r2SCAN+rVV10 run on CsHgSbSe3 (P21/c) finished: net spin moment = 0.00 μB/atom
r2SCAN+rVV10 run on potassium hexachlororuthenate(IV) (I4/mmm) finished: density = 2.91 g/cc, energy relative to competing phases = -73 meV atom⁻¹, cohesion energy = 3.37 eV per atom; vs lab value: K2RuCl6 (Fm-3m): density 2.782 g/cm³
r2SCAN run on Nb2W7In (P4/mmm), no spin finished: bulk elastic modulus = 228 GPa
r2SCAN run on Cs3Cu8Se6 (C2/m) finished: enthalpy of formation = -0.56 eV per atom
r2SCAN run on Sr3N2Te (Pnma) finished: net spin moment = 0.00 μB/atom
r2SCAN+rVV10 run on PbO-type iron selenide finished: density = 5.33 g/cc, cohesion energy = 4.20 eV per atom; vs lab value: density 6.7 g/cm³ (300 K), cohesive energy 3.66 eV per atom (heats of formation)
r2SCAN run on Be3O(CN2)2 (P-3m1) finished: enthalpy of formation = -0.65 eV per atom
r2SCAN run on half-Heusler TiIrSb (F-43m) finished: bulk elastic modulus = 172 GPa
r2SCAN+rVV10 run on Rb2HgCl4 (Ama2) finished: density = 3.83 g/cc, energy relative to competing phases = 31 meV atom⁻¹, cohesion energy = 2.77 eV per atom
r2SCAN run on Tc3Al (P4/mmm) finished: bulk elastic modulus = 258 GPa
PBE run on Heusler LiPd2Ge finished: net spin moment = 0.00 μB/atom
PBE run on La7Pt3 (P63mc) finished: enthalpy of formation = -0.77 eV per atom
HSE06+D3 run on Pb2HgO2Cl2 (C2/m) finished: cell volume per atom = 21.1 A^3/atom
vdW-DF-cx run on matlockite-type bismuth oxybromide finished: cell volume per atom = 20.8 A^3/atom; vs lab value: volume 20.64 Å³/atom (diffraction)
r2SCAN run on NiCo2S2 (C2) finished: net spin moment = 0.00 μB/atom
r2SCAN run on Na2HgTe (Fm-3m) finished: net spin moment = 0.00 μB/atom
r2SCAN run on CsLa2CuSe4 (Cmcm) finished: cell volume per atom = 30.5 A^3/atom; vs lab value: volume 29.83 Å³/atom (diffraction)
r2SCAN+rVV10 run on beta-dipotassium ditelluride (P63/mmc) finished: density = 3.41 g/cc, energy relative to competing phases = 17 meV atom⁻¹, cohesion energy = 2.71 eV per atom
r2SCAN run on Sr2RuN2 (I4/mmm) finished: cell volume per atom = 19.2 A^3/atom
r2SCAN run on EuMgAsF (P4/nmm) finished: cell volume per atom = 20.2 A^3/atom
PBE run on Y3Si2C2 (Imma), no spin finished: cell volume per atom = 18.4 A^3/atom
r2SCAN+U run on NiMnO(PO4) (C2/c) finished: calculated VBM–CBM gap = 0.82 eV
PBE run on HfCo3Ni2 (P6/mmm) finished: enthalpy of formation = -0.20 eV per atom
PBE run on CeRu2B2 (Fddd) finished: cell volume per atom = 14.7 A^3/atom; vs lab value: CeRu2B2 (F222): volume 14.73 Å³/atom (diffraction)